Simulation summary

SrPt₄Ga₂ (space group P4₂/mnm), (0 0 1) slab, 10.0 Å film; PBEsol; surface energy 1.58 J/m2
Pd14CuBi (space group Amm2), neutral Cu-on-Pd antisite (site 1 of 7), 32-atom cell, from the pure elements; AM05 (remark: doubtful: it includes the strain energy of another functional's geometry); formation energy -0.07 eV
Ge5Si (space group P31m); GFN1-xTB (tight binding); bulk modulus 70 GPa
LaYBiSc3O9 (space group Cm); r2SCAN; mean distance from Y to its 7 nearest neighbours 2.351 Å; mean distance from Bi to its 7 nearest neighbours 2.461 Å
InGeS₃ (space group P3̄1m), 2D sheet, 2 layers; SevenNet-l3i5+D3(BJ) (machine-learned potential); cleavage energy 0.33 J/m2
CsGeBiBr6 (space group P312), Sb substituting for Bi, 25% Sb; DD-RSH-CAM; calculated widest gap near the Fermi level 4.691 eV; calculated gap between filled and empty levels 4.691 eV
barium indate (space group C2/m); HSE06; calculated widest gap near the Fermi level 3.188 eV; calculated gap between filled and empty levels 3.188 eV [experiment: Ba2In2O5 (Ima2): optical gap 2.94 eV (at an unstated temperature, by diffuse reflectance spectroscopy, on a polycrystal)]
Ca₃RuO₆ (space group R3̄), neutral Cu interstitial, 40-atom cell; r2SCAN; largest shift of a host atom 0.397 Å
RhCu (space group P4/nmm), neutral antisite Cu on the Rh sublattice, 32-atom cell, Rh-rich; r2SCAN; formation energy 0.05 eV
Ba2ZnGa3Al4 (space group C222), Cd substituting for Ga (5-fold site), 1 in 9; HSE06; density of states within about 0.4 eV of the Fermi level 0.271 states/eV per atom
Ba2LaRuO6 (space group P-1), F substituting for O (site 3 of 3), 1 in 24; PBEsol (remark: not the ground state); net spin moment of the cell 11 μB; largest spin moment on one atom 1.568 μB
HfTa₃V₄C₈ (space group Pm), neutral antisite Hf on the Ta sublattice (site 1 of 3), 32-atom cell, from the pure elements; r2SCAN+SOC (remark: doubtful: it includes the strain energy of another functional's geometry); formation energy -0.62 eV
Mn₄IrPt₃Sn₄ (space group P4̄3m); PBEsol+DMFT; largest lasting moment of a d shell in the paramagnet 3.874 μB; largest instantaneous moment of a d shell 3.983 μB
SnGe₆Si (space group Cm), neutral Ge-site vacancy (site 10 of 12), 48-atom cell, from the pure elements; optB86b-vdW (remark: doubtful: it includes the strain energy of another functional's geometry); formation energy 0.17 eV
V4CrIr5 (space group P4/mmm), (110) surface, 7.6 Å film; HSE06; density of states within about 0.2 eV of the Fermi level 0.766 states/eV per atom
Ca₄Mg (space group I4/m), (1 1 0) slab, 13.6 Å film; HSE06; density of states within about 0.2 eV of the Fermi level 1.060 states/eV per atom
Ba₂Cu₆P₃ (space group P6̄2m); r2SCAN+SOC (remark: doubtful: it includes the strain energy of another functional's geometry); formation energy -0.53 eV/atom
TiMo (space group Pmmn), (0 1 0) slab, 8.9 Å film; HSE06; calculated band gap 0.00 eV
LuB2C (space group Pbam), (010) surface, 13.5 Å film; HISS; work function 3.68 eV
SnGeO₄ (space group Pmmm), (1 0 0) slab, 7.6 Å film; HISS; ionization potential 8.39 eV
Sc₂Ge (space group P4/nmm), (1 0 0) slab, 10.1 Å film; HSE03 (remark: doubtful: it includes the strain energy of another functional's geometry); surface energy 1.37 J/m2
MgZr₂ScRu₂ (space group I4mm); r2SCAN; volume 18.8 Å³/atom
Ba₂Ag₄SbAs₃ (space group C222); LDA; density of states within about 0.4 eV of the Fermi level 0.303 states/eV per atom
La2NiZnO6 (space group R-3), (11-20) surface, 5.5 Å film; r2SCAN; electron affinity 5.76 eV
uranium arsenide (space group Pm3̄m); MS1; magnetic moment 1.43 μB/atom
FePd₂Au (space group P4/mmm), (1 1 0) slab, 3.9 Å film; BLYP; calculated band gap 0.00 eV
CaMnSb₂ (space group P4/nmm), (1 0 0) slab, 10.7 Å film; PBEsol (remark: not the ground state); magnetic moment 0.66 μB/atom
SrCaPd₆Ga (space group Cm); BEEF-vdW; volume 19.7 Å³/atom
Hf2AlC MAX phase (space group P63/mmc), (10-10) surface, 14.0 Å film; r2SCAN; surface energy 2.58 J/m2
TaMo₅Mn₂Ru₄ (space group I4mm); HISS; calculated band gap 0.00 eV
Rh4NiZn (space group C2/m), (010) surface, 11.8 Å film; r2SCAN+rVV10; surface energy 2.98 J/m2
LaInAl (space group P31m), Ag dopant on an In site, 1 in 9; HISS; density of states within about 0.4 eV of the Fermi level 0.445 states/eV per atom